compound	space group	system	method	result	expt.
B2 MgSc	-	-	r2SCAN	lattice constant a 3.598 Å; density 2.469 g/cm³; mean distance to the nearest neighbour 3.116 Å; shortest distance from Sc to its first shell of neighbours 3.116 Å; longest distance from Sc to its first shell of neighbours 3.116 Å	a = 3.597 Å (CsCl type, 298 K)
Cr1 O6 W1	P4/mmm, tetragonal	P = 3 GPa	PBEsol	lattice constant a 3.710 Å; lattice constant c 7.339 Å; density 5.454 g/cm³; mean distance to the nearest neighbour 1.826 Å	-
C2 Si9 Sn1	P3, trigonal	-2% (0001) biaxial strain	PBE	lattice constant a 6.202 Å; lattice constant c 6.096 Å; density 3.235 g/cm³; mean distance to the nearest neighbour 1.999 Å; shortest distance from Si to its first shell of neighbours 1.886 Å; longest distance from Si to its first shell of neighbours 2.363 Å	-
Ge3Si2	R3m	-2.4% biaxial strain in the (0001) plane	PBE	lattice constant a 3.886 Å; lattice constant c 49.18 Å; density 4.245 g/cm³; mean distance to the nearest neighbour 2.395 Å; shortest distance from Ge to its first shell of neighbours 2.391 Å; longest distance from Ge to its first shell of neighbours 2.482 Å	-
Ti4Si3Ge	P2/m	-1.6% uniaxial strain along [001]	PBEsol	lattice constant a 4.314 Å; lattice constant b 3.641 Å; lattice constant c 7.420 Å; density 4.975 g/cm³; mean distance to the nearest neighbour 2.587 Å; shortest distance from Ge to its first shell of neighbours 2.632 Å	-
Co2 O4 Pb1 Pt1	P2/m, monoclinic	-	PBEsol	lattice constant a 4.929 Å; lattice constant b 2.916 Å; lattice constant c 6.482 Å; density 10.75 g/cm³; mean distance to the nearest neighbour 1.966 Å; β of the conventional cell 104.4 °	-
L10 NiFe	-	-	PBEsol	lattice constant a 2.473 Å; lattice constant c 3.524 Å; density 8.825 g/cm³; mean distance to the nearest neighbour 2.473 Å; shortest distance from Fe to its first shell of neighbours 2.473 Å; longest distance from Fe to its first shell of neighbours 2.483 Å	a = 2.533, c = 3.582 Å (tetrataenite, X-ray diffraction); NiFe (tetrataenite, P4/mmm): density 8.28 g/cm³
Cs2Sn2Br3I3	Cmmm	-1.5% uniaxial strain along [100]	PBEsol	lattice constant a 11.78 Å; lattice constant b 12.37 Å; lattice constant c 5.748 Å; density 4.456 g/cm³; mean distance to the nearest neighbour 3.125 Å; shortest distance from Cs to its first shell of neighbours 3.834 Å	-
Au1 Cu6 In1 S4	R3̄, rhombohedral	-	PBEsol	lattice constant a 5.726 Å; lattice constant c 20.31 Å; density 7.095 g/cm³; mean distance to the nearest neighbour 2.419 Å; shortest distance from Cu to its first shell of neighbours 2.359 Å; longest distance from Cu to its first shell of neighbours 2.607 Å	-
Pb1 S6 Sr1 Ti2	P4/mmm, tetragonal	P = 1 GPa	PBEsol	lattice constant a 4.690 Å; lattice constant c 9.394 Å; density 4.685 g/cm³; mean distance to the nearest neighbour 2.539 Å; shortest distance from Pb to its first shell of neighbours 3.305 Å; longest distance from Pb to its first shell of neighbours 3.316 Å	-
Nb1 Se2 Ta2 Te4	Cm, monoclinic	-1.5% strain applied along the [001] axis	PBE+D3(BJ)	lattice constant a 14.15 Å; lattice constant b 3.523 Å; lattice constant c 8.852 Å; density 8.895 g/cm³; mean distance to the nearest neighbour 2.641 Å; shortest distance from Nb to its first shell of neighbours 2.554 Å	-
Cu1 Na1 O2	Cmcm, orthorhombic	-	r2SCAN	lattice constant a 3.558 Å; lattice constant b 10.82 Å; lattice constant c 5.340 Å; density 3.830 g/cm³; mean distance to the nearest neighbour 1.947 Å; shortest distance from Cu to another atom 1.822 Å	-
O4 Ta1 V1	P4̄m2, tetragonal	P = 2.5 GPa	PBEsol	lattice constant a 3.419 Å; lattice constant c 4.973 Å; density 8.452 g/cm³; mean distance to the nearest neighbour 1.986 Å; mean distance from the V site to its 8 nearest neighbours 2.137 Å	-
Al1 Co1 Ta1 Ti1	Pmmm, orthorhombic	-	PBE	lattice constant a 3.598 Å; lattice constant b 3.997 Å; lattice constant c 4.136 Å; density 8.787 g/cm³; mean distance to the nearest neighbour 2.689 Å; shortest distance from Ti to its first shell of neighbours 2.689 Å	-
O6 Pb2 Sc1 Ta1	Amm2, orthorhombic	-	PBEsol	lattice constant a 8.086 Å; lattice constant b 5.762 Å; lattice constant c 5.839 Å; density 8.989 g/cm³; mean distance to the nearest neighbour 2.040 Å; shortest distance from Sc to its first shell of neighbours 2.001 Å	-
LiNO3	R-3c	-	PBEsol	lattice constant a 4.688 Å; lattice constant c 14.89 Å; density 2.424 g/cm³; mean distance to the nearest neighbour 1.435 Å; shortest distance from Li to its first shell of neighbours 2.132 Å; longest distance from Li to its first shell of neighbours 2.132 Å	a = 4.692, c = 15.206 Å (calcite type (NaNO3 structure), hexagonal cell, 293 K), density 2.38 g/cm³ (298 K)
La1 O3 Y1	P3m1, trigonal	-1% strain applied along the [0001] axis	PBEsol	lattice constant a 3.790 Å; lattice constant c 17.52 Å; density 6.304 g/cm³; mean distance to the nearest neighbour 2.328 Å; shortest distance from Y to its first shell of neighbours 2.205 Å; longest distance from Y to its first shell of neighbours 2.547 Å	-
Hf2 N5 Nb1 Ti2	R3m, rhombohedral	-	PBE	lattice constant a 3.115 Å; lattice constant c 38.14 Å; density 9.566 g/cm³; mean distance to the nearest neighbour 2.190 Å	-
Ag1 Pt1	P6̄m2, hexagonal	+2.25% strain applied along the [0001] axis	PBEsol	lattice constant a 2.744 Å; lattice constant c 4.861 Å; density 15.88 g/cm³; mean distance to the nearest neighbour 2.744 Å; shortest distance from Pt to its first shell of neighbours 2.744 Å; longest distance from Pt to its first shell of neighbours 2.901 Å	-
Ga4 S1 Se2 Te1	R3m, rhombohedral	+2.4% (0001) biaxial strain	PBE+D3(BJ)	lattice constant a 3.905 Å; lattice constant c 46.81 Å; density 4.808 g/cm³; mean distance to the nearest neighbour 2.486 Å; shortest distance from Ga to its first shell of neighbours 2.441 Å; longest distance from Ga to its first shell of neighbours 2.628 Å	-
Eu1 Sb2 Zn2	P3̄m1, trigonal	P = 6 GPa	PBE	lattice constant a 4.427 Å; lattice constant c 7.087 Å; density 7.266 g/cm³; mean distance to the nearest neighbour 2.747 Å; mean distance from the Zn site to its 4 nearest neighbours 2.667 Å	Eu1 Sb2 Zn2 (trigonal, P-3m1) at ambient pressure: a = 4.487, c = 7.612 Å (single crystal, single-crystal X-ray diffraction)
Pd1 Te2	P3̄m1, trigonal	-	PBEsol	lattice constant a 4.035 Å; lattice constant c 5.087 Å; density 8.370 g/cm³; mean distance to the nearest neighbour 2.697 Å; shortest distance from Pd to its first shell of neighbours 2.697 Å; longest distance from Pd to its first shell of neighbours 2.697 Å	a = 4.03, c = 5.12 Å, density 8.3 g/cm³ (Cd(OH)2 (C6) type, single crystal, X-ray density)
β-Ge₃N₄	-	-	PBEsol	lattice constant a 8.051 Å; lattice constant c 3.082 Å; density 5.258 g/cm³; mean distance to the nearest neighbour 1.836 Å; shortest distance from Ge to another atom 1.834 Å	a = 8.038, c = 3.074 Å (β); Ge3N4 (rhombohedral, R-3): density 5.25 g/cm³ (pycnometry)
beta-Li₃PO₄	-	-	PBE	lattice constant a 6.148 Å; lattice constant b 5.275 Å; lattice constant c 4.898 Å; density 2.421 g/cm³; mean distance to the nearest neighbour 1.704 Å; shortest distance from P to its first shell of neighbours 1.558 Å	a = 6.115, b = 5.234, c = 4.845 Å (on the paper's own axes), density 2.46 g/cm³ (lithiophosphate, measured specific gravity)
C1 N1 Nb1 Ti1	P4/mmm, tetragonal	-	PBE	lattice constant a 3.101 Å; lattice constant c 4.365 Å; density 6.598 g/cm³; mean distance to the nearest neighbour 2.183 Å	-
L10 CoPt	P4/mmm	-	PBEsol	lattice constant a 2.659 Å; lattice constant c 3.673 Å; density 16.24 g/cm³; mean distance to the nearest neighbour 2.628 Å	a = 2.691, c = 3.684 Å (diffraction); CoPt (phase not stated): density 15.7 g/cm³ (X-ray density)
MgHg3ZnTe5	Imm2	-1.5% biaxial strain in the (100) plane	PBEsol	lattice constant a 4.607 Å; lattice constant b 4.476 Å; lattice constant c 31.44 Å; density 6.811 g/cm³; mean distance to the nearest neighbour 2.742 Å; shortest distance from Zn to its first shell of neighbours 2.644 Å	-
Cs1 K1 O1	F4̄3m, cubic	+0.8% (111) biaxial strain	LDA	lattice constant a 6.596 Å; density 4.354 g/cm³; mean distance to the nearest neighbour 2.804 Å; shortest distance from O to its first shell of neighbours 2.787 Å; longest distance from O to its first shell of neighbours 2.879 Å; strain normal to the (111) plane -1.532 %	-
Nb1 O4 Zr1	P4/mmm, tetragonal	-	PBEsol	lattice constant a 3.552 Å; lattice constant c 4.971 Å; density 6.570 g/cm³; mean distance to the nearest neighbour 2.157 Å	-
B4N3P	Pmm2	+2.4% uniaxial strain along [010]	PBEsol	lattice constant a 2.710 Å; lattice constant b 5.641 Å; lattice constant c 3.821 Å; density 3.304 g/cm³; mean distance to the nearest neighbour 1.639 Å; shortest distance from N to its first shell of neighbours 1.578 Å	-
Al2 C3 Zr5	R3̄m, rhombohedral	-4.5% (0001) biaxial strain	PBEsol	lattice constant a 3.154 Å; lattice constant c 52.97 Å; density 5.963 g/cm³; mean distance to the nearest neighbour 2.389 Å; shortest distance from Zr to its first shell of neighbours 2.197 Å; longest distance from Zr to its first shell of neighbours 2.315 Å	-
PtPdNi2Ge4	Pm	-2.25% uniaxial strain along [010]	PBEsol	lattice constant a 5.527 Å; lattice constant b 3.474 Å; lattice constant c 6.055 Å; density 10.13 g/cm³; mean distance to the nearest neighbour 2.387 Å; shortest distance from Pt to its first shell of neighbours 2.491 Å	-